{"formula": "V5Mo4Al", "sg": "#123", "xc": "r2SCAN", "volume [Å³ per atom]": 14.4}
{"formula": "DyPdPb", "sg": "P-62m", "xc": "r2SCAN", "volume [Å³ per atom]": 22.4}
{"formula": "ZnAl2GeN4", "sg": "#31", "xc": "HSE06", "volume [Å³ per atom]": 10.9}
{"formula": "Sm3Bi5O12", "sg": "#1", "xc": "HSE06", "volume [Å³ per atom]": 17.2}
{"formula": "Sc16Cu32AgGa15", "sg": "#229", "xc": "r2SCAN", "volume [Å³ per atom]": 14.5}
{"formula": "Cu12(NO4)(PO4)3", "sg": "#156", "xc": "r²SCANh", "volume [Å³ per atom]": 11.1}
{"formula": "Bi6O5F8", "sg": "#14", "xc": "r2SCAN", "volume [Å³ per atom]": 14.8}
{"formula": "2H-niobium(IV) selenide", "sg": "#194", "observed": "volume = 21.44 Å³/atom (diffraction)", "xc": "r²SCAN+rVV10", "volume [Å³ per atom]": 22.3}